Calculated properties

Calculations on CsAlSbH in R3m (in the unit cell of RbAlSbH) with hybrid DFT (HSE06) yield a computed direct band gap of 2.659 eV.
Calculations on Si4C3Ge in P-43m (-3% biaxial strain in the (001) plane) with DFT (PBEsol) yield an atomic volume of 12 Å3/atom.
With hybrid DFT (HSE06), we obtain for ordered NiSn₁.₂₅Ge₀.₇₅ in P4̄3m a formation energy per atom of -0.1 eV/atom.
Calculations on SrS3 in P-421m with r2SCAN+D3(BJ) yield an electron effective mass m* of 0.63 m₀.
With PET-OMAD-S (machine-learned potential), we obtain for SrCu2O2 in I41/amd (+1% biaxial strain in the (001) plane) an elastic strain energy of 0.730 meV per atom and a mean in-plane stress (negative in compression) of 0.810 GPa.
Calculations on NaBe₄As₃ in P4/mmm with DFT (PBEsol) (remark: without LO-TO splitting) yield a highest phonon wavenumber at q = 0 (without LO–TO splitting) of 559 cm⁻¹.
Calculations on LaYNb₄Ru₆ in I4/mmm with hybrid DFT (HSE06) yield a density of states N(E) averaged over approximately E_F ± 0.4 eV of 0.442 states/eV per atom, a G_H of 72.61 GPa, an E_Hill of 191.6 GPa, a maximum phonon frequency at Γ (simulation cell) of 288.5 cm⁻¹, a ΔE_mix vs. P4/mmm YNb₂Ru₃ and P4/mmm LaNb₂Ru₃ of 15.59 meV per atom and a Poisson's ratio (Voigt–Reuss–Hill average) of 0.319.
With MACE-MPA-0 (machine-learned potential), we obtain for InGa4AlSb6 in P3m1 (-3% uniaxial strain along [11-20]) an elastic strain energy of 5.757 meV per atom and a σ_uniaxial (tensile > 0) of -2.000 GPa.
Calculations on ordered Sn₀.₂₅Si₀.₇₅ in P3m1 (in the unit cell of GeSi₃) with DFT (PBEsol) (remark: without LO-TO splitting) yield a highest phonon wavenumber at q = 0 (without LO–TO splitting) of 541 cm⁻¹.
Calculations on zirconium disulfide (ZrS₂) in C2/m with r2SCAN+D3(BJ) (remark: doubtful) yield a c-axis lattice parameter of 12.00 Å.
Calculations on zirconium monogermanide (ZrGe) in P2₁/m with PET-OMAD-S (machine-learned potential) yield an atomic volume of 18 Å3/atom.
With N12, we obtain for NbIrCo₂ in P4/mmm (biaxially strained by +1.6% in the (110) plane) an atomic volume of 13 Å3/atom.
With DFT (r2SCAN), we obtain for L12 TaRh3 in Pm-3m (-3.6% uniaxial strain along [110], other dimensions held) a softest optical mode frequency at q = 0 (negative if unstable) of 129.2 cm⁻¹.
Calculations on ordered MgPbS₀.₅Se₁.₅ in P3m1 with HISS yield a computed band gap of 2.0 eV.
Calculations on Mo₄Cr in P1̄ with HSEsol yield an atomic volume of 14 Å3/atom.
Experiment gives unstrained FePd (alloy, Fm-3m) a saturation moment per atom of 1.685 μB (magnetic induction). With DFT (PBEsol), we obtain for iron palladium (FePd) in I4₁/amd (+1% (001) biaxial strain, out-of-plane dimension fixed) a total magnetic moment per atom of 1.6 μ_B/atom.
Calculations on CaAgRhH₆ in F4̄3m (uniaxially strained by -1.5% along [001]) with DFT (r2SCAN) yield a softest optical mode frequency at q = 0 (negative if unstable) of 57.07 cm⁻¹, an average high-frequency dielectric constant of 5.112, a zero-frequency electronic refractive index (directional average) of 2.261 and a Δn (n_e − n_o) of -0.008.
Calculations on Sr4Bi2O in I4mm with optB88-vdW yield a computed direct band gap of 1.056 eV.
Calculations on InHCl in I4/mmm (at 2 GPa) with DFT-LDA (remark: without LO-TO splitting) yield a highest phonon wavenumber at q = 0 (without LO–TO splitting) of 3940 cm⁻¹.
Calculations on Ru3Zn in P4/mmm with SCAN+rVV10 yield a formation energy per atom of 0.1 eV/atom.
Calculations on Sr₂Rh₃Al in R3̄m (in the unit cell of Ca₂Rh₃Al) with DFT (r2SCAN) yield a ρ(300 K) of 18 uOhm cm.
With MS-PBEl, we obtain for TlAlPAs in R3m a computed band gap of 0.2 eV.
With hybrid DFT (HSE06), we obtain for AlNbO4 in F-43m (at 8 GPa) a computed band gap of 6.7 eV.
Calculations on RbMgAuTe₂ in Cmme with WC yield an atomic volume of 33 Å3/atom.